{"formula": "PbAs2Te4", "sg": "P21/m", "case": "(10-2) surface", "xc": "r2SCAN+rVV10", "specific surface energy [J/m2]": 0.3}
{"formula": "BaAgCrTeO6", "sg": "R3, rhombohedral", "xc": "r2SCAN", "max. atomic moment [μB]": 2.44, "saturation magnetic polarisation Js [T]": 0.29, "energy gain of the FM state over the most stable alternative spin configuration [meV per magnetic atom]": 1.4}
{"formula": "La3GaO6", "sg": "Cmc21, orthorhombic", "xc": "r2SCAN", "formation enthalpy [eV atom⁻¹]": -3.3}
{"formula": "BaPdP2O7", "sg": "Pnma, orthorhombic", "xc": "HSE06", "calculated direct gap Eg^dir [eV]": 2.66, "calculated band-gap energy (incl. SOC) [eV]": 2.67}
{"formula": "orthorhombic magnesium germanium nitride", "sg": "Pna21, orthorhombic", "xc": "r2SCAN", "low-frequency dielectric constant": 9}
{"formula": "LiMgB3C3", "sg": "P6322, hexagonal", "xc": "r2SCAN", "mean atomic volume [Å³/atom]": 9}
{"formula": "GaNbO4", "sg": "P2/c", "xc": "r2SCAN", "mean atomic volume [Å³/atom]": 11, "experimental value": "GaNbO4 (C2): volume = 12.59 Å³/atom (diffraction)"}
{"formula": "Sn3TeSe2", "sg": "P21/c", "case": "temperature: 300", "xc": "Boltzmann equation in r2SCAN+rVV10", "r2SCAN BTE lattice thermal conductivity at 300 K, averaged over x, y and z [W/mK]": 1.04, "lattice thermal conductivity along the least conductive direction at 300 K (BTE, r2SCAN) [W/mK]": 0.63, "κph anisotropy ratio (max/min, 300 K, r2SCAN-BTE)": 2.38, "mean ratio of phonon line width to phonon frequency at 300 K (DFT-BTE, r2SCAN) [%]": 1.81, "off-diagonal fraction κOD/κL at 300 K (BTE, r2SCAN) [%]": 11.55}
{"formula": "BaRu2O8", "sg": "C2/m", "case": "(010) surface", "xc": "r2SCAN", "specific surface energy [J/m2]": 0.1}
{"formula": "Ag3Sn2Ge3P6", "sg": "I-43m, cubic", "case": "temperature: 900, bands: hse06, carriers: electrons, doping: 19", "xc": "AMSET without the carriers' screening of phonons (r2SCAN's bands fitted to HSE06's, with spin-orbit coupling)", "AMSET-calculated electron mobility μe at 900 K [cm² V⁻¹ s⁻¹]": 153, "AMSET electron mobility along the second-best axis at 900 K [cm² V⁻¹ s⁻¹]": 153, "fraction of electron scattering due to polar phonons in the pure crystal at 900 K [%]": 89, "electron POP scattering rate at 900 K (undoped crystal) [per ps]": 24.0, "electron mobility at n = 10¹⁹ cm⁻³ and 900 K (AMSET) [cm² V⁻¹ s⁻¹]": 131, "electrical conductivity σ calculated with AMSET for 10¹⁹ cm⁻³ electron doping at 900 K [S/cm]": 447}
{"formula": "MgSi(BO3)2", "sg": "R-3, rhombohedral", "xc": "r2SCAN+U", "incompressibility [GPa]": 179}
{"formula": "AgCd3", "sg": "Pmmn, orthorhombic", "xc": "r2SCAN", "D_calc [g cm⁻³]": 9.32, "decomposition energy (negative if stable) [meV/atom]": -9, "cohesive energy per atom [eV atom⁻¹]": 1.57, "N(EF) [per eV per atom]": 0.25}